Computed values

According to HSE06, monoclinic strontium pyrotantalate (Sr2Ta2O7) (No. 12) has an E_f of -3.08 eV per atom.
According to r²SCAN, cubic Ba-Mg compound BaMg3 (No. 225) has an E_f of 0.00 eV per atom.
According to AM05, Hf4NbMoC2N4 (P1) (remark: doubtful: it includes the strain energy of another functional's geometry) has an E_f of -1.33 eV per atom.
According to vdW-DF-C09, CaZr4Zn5 (P4/mmm) (remark: doubtful: it includes the strain energy of another functional's geometry) has an E_f of -0.25 eV per atom.
According to HSE06, hexagonal MnPtGe (manganese platinum germanide) (No. 187) (remark: doubtful: it includes the strain energy of another functional's geometry) has an E_f of -0.51 eV per atom.
According to SevenNet-0 (machine-learned potential), monoclinic Cs2Ag2CrTe4 (cesium silver chromium telluride) (No. 12) has an E_f of -0.55 eV per atom.
At the r²SCAN level, monoclinic La3PdPtGe4 (lanthanum palladium platinum germanide) (No. 8) shows an E_f of -1.07 eV per atom.
According to PBEsol, tetragonal W-Co-Pt compound WCo2Pt (No. 119) has an E_f of -0.14 eV per atom.
According to PET-OMat-S (machine-learned potential), a sheet of Sb2CrS6 (C2/m) (1 layer) (remark: doubtful: it includes the strain energy of another functional's geometry) has an E_f of -0.29 eV per atom.
At the PBEsol level, tetragonal BaMnIrAs2 (barium manganese iridium arsenide) (No. 119) (remark: not the ground state) shows an E_f of -0.63 eV per atom.
At the SevenNet-l3i5 (machine-learned potential) level, hexagonal thulium(III) hydride (TmH3) (No. 194) shows an E_f of -0.58 eV per atom.
At the r²SCAN level, orthorhombic magnesium orthostannate (Mg2SnO4) (No. 55) shows an E_f of -2.47 eV per atom.
At the r²SCAN level, monoclinic titania (TiO2) (No. 15) (remark: doubtful: it includes the strain energy of another functional's geometry) shows an E_f of -3.22 eV per atom. When TiO2 (rutile, P42/mnm) is measured, the formation enthalpy is -944 kJ/mol, or -3.261 eV/atom (298 K).
According to MS-PBEl, monoclinic CaPbBi2As2O12 (No. 5) (remark: doubtful: it includes the strain energy of another functional's geometry) has an E_f of -1.22 eV per atom.
According to r²SCAN, La4YSc3O12 (P-1) (remark: doubtful: it includes the strain energy of another functional's geometry) has an E_f of -3.86 eV per atom.
According to r²SCAN, tetragonal Zr-Ti-Fe compound ZrTi4Fe5 (No. 123) has an E_f of -0.16 eV per atom.
At the BEEF-vdW level, orthorhombic Y-Zn compound YZn3 (No. 62) (remark: doubtful: it includes the strain energy of another functional's geometry) shows an E_f of -0.35 eV per atom. Measurements on YZn3 (Pnma) find a formation enthalpy of -160 kJ/mol, or -0.41 eV per atom (give or take 0.02, extrapolated from higher temperatures, at 298 K, from the vapour pressure of zinc).
At the HSE06 level, monoclinic Ag-Cu compound Ag4Cu (No. 15) (remark: doubtful: it includes the strain energy of another functional's geometry) shows an E_f of 0.05 eV per atom.
At the rev-vdW-DF2 level, Ni2AsSe2 (P63/mmc) shows an E_f of -0.31 eV per atom.
According to LDA, Ga4Al3P3Sb4 (R3m) (remark: doubtful: it includes the strain energy of another functional's geometry) has an E_f of -0.19 eV per atom.
According to PET-MAD-S 1.6 (machine-learned potential), orthorhombic Pd-Au compound Pd5Au3 (No. 65) has an E_f of -0.05 eV per atom.
According to MACE-MPA-0 (machine-learned potential), cubic Ni8N (nickel nitride) (No. 225) has an E_f of 0.04 eV per atom.
At the r²SCAN level, monoclinic In2Te (indium telluride) (No. 12) (remark: doubtful: it includes the strain energy of another functional's geometry) shows an E_f of -0.20 eV per atom. When In2Te (phase not stated) is measured, the formation enthalpy is -19 kcal/mol, or -0.275 eV/atom (298 K).
According to r²SCAN, monoclinic In4Ga2Sb5P (No. 5) has an E_f of 0.00 eV per atom.
According to SOGGA, orthorhombic Zr-Mo-W compound Zr3MoW (No. 63) (remark: doubtful: it includes the strain energy of another functional's geometry) has an E_f of 0.14 eV per atom.
According to AM05, hexagonal Sr-La-Cu compound SrLa2Cu6 (No. 191) (remark: doubtful: it includes the strain energy of another functional's geometry) has an E_f of -0.07 eV per atom.
According to PET-MAD-S 1.6+D3(BJ) (machine-learned potential), monoclinic TaMo3ReS10 (tantalum molybdenum rhenium sulfide) (No. 8) has an E_f of -1.02 eV per atom.
At the HSE06 level, In2AlGa3As4Sb2 (P1) shows an E_f of -0.37 eV per atom.
At the SCAN+rVV10 level, an ultrathin sheet of monoclinic NbSnS2Se2 (No. 12) (1 monolayer) shows an E_f of -0.62 eV per atom.
At the MACE-MPA-0+D3(BJ) (machine-learned potential) level, monoclinic Pt3Sn2SeS9 (No. 8) shows an E_f of -0.47 eV per atom.
At the PBEsol level, CsK3In6 (I4mm) shows an E_f of -0.14 eV per atom.
According to PET-MAD-S 1.6 (machine-learned potential), monoclinic MgCd2Te3 (magnesium cadmium telluride) (No. 9) has an E_f of -0.75 eV per atom.